Calculated properties

LAK predicts that Fe$_{2}$Mn [I4/mmm] (-3% uniaxial deformation along [110]) (remark: doubtful) has a strain energy per atom of -1.798 meV/atom and a uniaxial stress (+ tensile, − compressive) of 1.082 GPa.
PET-OMat-S (machine-learned potential) gives AgCrTe$_{2}$ [P$\bar{3}$m1] an atomic volume of 24.1 Å³ per atom.
PET-OMat-S (machine-learned potential) predicts that YHf$_{2}$Ta [Pmm2] (-0.8% biaxial strain parallel to (001)) has an atomic volume of 22.9 Å³ per atom.
DFT-PBE gives CaPbTi$_{2}$O$_{6}$ [I$\bar{4}$2m] a volumetric mass density of 6.094 g/cm³, a mean nearest-neighbour distance of 2.090 Å, a lattice parameter a of 5.496 Å, a c-axis lattice parameter of 7.921 Å and a mean Ca-site bond distance (CN = 12) of 2.770 Å.
PBE+D3(BJ) predicts that AlB$_{5}$As$_{6}$ [Amm2] has a lattice parameter a of 7.036 Å, a length of lattice vector b of 3.458 Å, a c-axis lattice parameter of 18.36 Å, a volumetric mass density of 3.944 g/cm³, a mean nearest-neighbour distance of 1.983 Å and a shortest As nearest-neighbour distance of 1.888 Å.
DFT-PBE predicts that BaGaGeH [P3m1] has a formation energy from the elements of -0.49 eV per atom.
MACE-MPA-0 (machine-learned potential) gives 9R-BaGeO3 [R-3m] a B$_{0}$ of 102 GPa.
SevenNet-l3i5 (machine-learned potential) gives PtCoSi [F$\bar{4}$3m] (remark: without LO-TO splitting) an ω$_{max}$(Γ) of 311 cm⁻¹.
DFT-r2SCAN predicts that RuNiPt$_{2}$ [P4/mmm] has a magnetic moment per atom of 0.48 μ_B/atom.
PET-OMAD-S (machine-learned potential) gives W4Mo3 [Fmm2] a lowest zone-center optical phonon frequency (negative if imaginary) of 54.20 cm⁻¹.
DFT (LDA) gives LiGaCl$_{4}$ (lithium tetrachlorogallate) [C2/m] (+3% uniaxial deformation along [010]) an atomic volume of 19.7 Å³ per atom.
DFT-PBE gives MoNbAl$_{4}$ [P2] (P = 5 GPa) a lattice parameter a of 4.876 Å, a length of lattice vector b of 6.858 Å, a c-axis lattice parameter of 8.419 Å, a volumetric mass density of 5.251 g/cm³, a mean nearest-neighbour distance of 2.633 Å and a shortest Mo nearest-neighbour distance of 2.606 Å.
DFT-PBEsol predicts that GeSiO$_{4}$ [I$\bar{4}$] (-1% biaxial strain parallel to (001)) has an atomic volume of 15.2 Å³ per atom.
MACE-MPA-0 (machine-learned potential) gives HfZr$_{2}$TiO$_{8}$ [Pm] (-1.5% biaxial strain parallel to (010)) a strain energy per atom of 4.654 meV/atom and an avg. in-plane stress (+ = tension) of -4.315 GPa.
revPBE predicts that anti-rutile dititanium nitride has an average DOS within approximately ±0.2 eV of the Fermi level of 0.511 states/eV per atom.
PBE0@PBE gives In3GaO6 [R3] (+1% biaxial strain in the (0001) plane) a calculated minimum direct energy gap of 3.324 eV.
DFT (LDA) predicts that NaYPb$_{2}$O$_{6}$ [P4/mmm] has a calculated E$_{g}$ of 0.00 eV.
PET-MAD-S 1.6 (machine-learned potential) gives Sc$_{2}$AgCu [P4mm] (remark: without LO-TO splitting) an ω$_{max}$(Γ) of 221 cm⁻¹.
PET-MAD-S 1.6 (machine-learned potential) predicts that GaAl$_{3}$B$_{2}$N$_{6}$ [P3m1] has a lowest zone-center optical phonon frequency (negative if imaginary) of 106.6 cm⁻¹.
GW (G0W0@PBE) predicts that GeSi$_{3}$O$_{8}$ [C2/m] (+2.25% biaxial strain parallel to (010)) has a calculated minimum direct energy gap of 5.862 eV.
PET-OMat-S (machine-learned potential) gives Mg$_{4}$TeSe$_{3}$ [P$\bar{4}$3m] an atomic volume of 28.7 Å³ per atom.
DFT-r2SCAN predicts that Be2C [Fm-3m] (-1.5% uniaxial strain along [111]) has a hole effective mass (harmonic mean over directions) of 0.297 mₑ, a strain energy per atom of 2.339 meV/atom and a uniaxial stress (+ tensile, − compressive) of -7.578 GPa.
r2SCAN+rVV10 predicts that HfZrC$_{2}$ [P4/mmm] has a calculated E$_{g}$ of 0.00 eV.
DFT-PBE predicts that Sc$_{2}$InGaO$_{6}$ [P$\bar{3}$m1] (+1.5% uniaxial deformation along [11$\bar{2}$0]) has a conduction-band effective mass of 0.29 mₑ.
DFT-r2SCAN gives La$_{2}$Si$_{2}$O$_{7}$ (lanthanum pyrosilicate) [P2$_{1}$/m] a shortest Si nearest-neighbour distance of 1.606 Å and a d$_{max}$ from Si to its first coordination shell of 1.678 Å.
PET-OMAD-S+D3(BJ) (machine-learned potential) gives beta-BiI [C2/m] (+0.5% biaxial strain in the (100) plane) an atomic volume of 35.9 Å³ per atom. Measurements on unstrained BiI (C2/m) find a volume of 39.78 Å³/atom (diffraction).
GW (G0W0@PBE) gives YAlN$_{2}$ [R$\bar{3}$m] a calculated minimum direct energy gap of 3.033 eV.
DFT-PBEsol gives CdMg2ZnO4 [Pm] (+1.12% shear strain between [010] and [001]) a conduction-band effective mass of 0.24 mₑ.
DFT-PBE predicts that rhombohedral chromium sesquiselenide [R$\bar{3}$] has a lattice parameter a of 6.344 Å, a c-axis lattice parameter of 17.62 Å, a volumetric mass density of 5.531 g/cm³, a mean nearest-neighbour distance of 2.523 Å, a shortest Cr nearest-neighbour distance of 2.518 Å and a d$_{max}$ from Cr to its first coordination shell of 2.571 Å. In the lab, it shows a = 6.25, c = 17.28 Å (diffraction). In the lab, Cr2Se3 (M (monoclinic, I2/m), C2/m) shows a density of 5.8 g/cm³.
DFT-r2SCAN gives Nb2CGe [P63/mmc] (on the lattice of Nb2CSn) a mean nearest-neighbour distance of 2.409 Å and a mean Ge-site bond distance (CN = 12) of 3.099 Å.
RPBE gives antifluorite dilithium telluride [Fm$\bar{3}$m] an atomic volume of 24.0 Å³ per atom. In the lab, Li2Te (Fm-3m) shows a volume of 22.93 Å³/atom (diffraction).
CHGNet 0.3.0 (machine-learned potential) gives Sr$_{2}$SnO$_{4}$ (distrontium stannate) [I4/mmm] (constrained to the Sr$_{2}$TiO$_{4}$ lattice) a lowest zone-center optical phonon frequency (negative if imaginary) of 106.6 cm⁻¹.